Benchmark for SrPt3P (P4/nmm)

Debye temperature
- calculated, DFT (r2SCAN): 270 K
- experiment: 190 K (tetragonal distorted antiperovskite (antipolar), ceramic, calorimetric, specific heat in 9 T field)

Band gap
- calculated, r²SCAN+rVV10: 0.00 eV
- calculated, DFT (r2SCAN): 0.00 eV
- experiment: 0 eV (a metal, no gap)

Superconducting temperature
- calculated, PBEsol with spin–orbit coupling: 7 K
- calculated, PBEsol with spin–orbit coupling, by McMillan's formula: 7 K
- calculated, r²SCAN, by McMillan's formula: 7.9 K
- calculated, r²SCAN, by Allen and Dynes formula: 13 K
- calculated, PBEsol with spin–orbit coupling, by Allen and Dynes formula: 7.7 K
- calculated, DFT (r2SCAN): 11 K
- experiment: 8.5 K (single crystal, electrical resistivity)
- experiment: 8.4 K (antiperovskite-based tetragonal)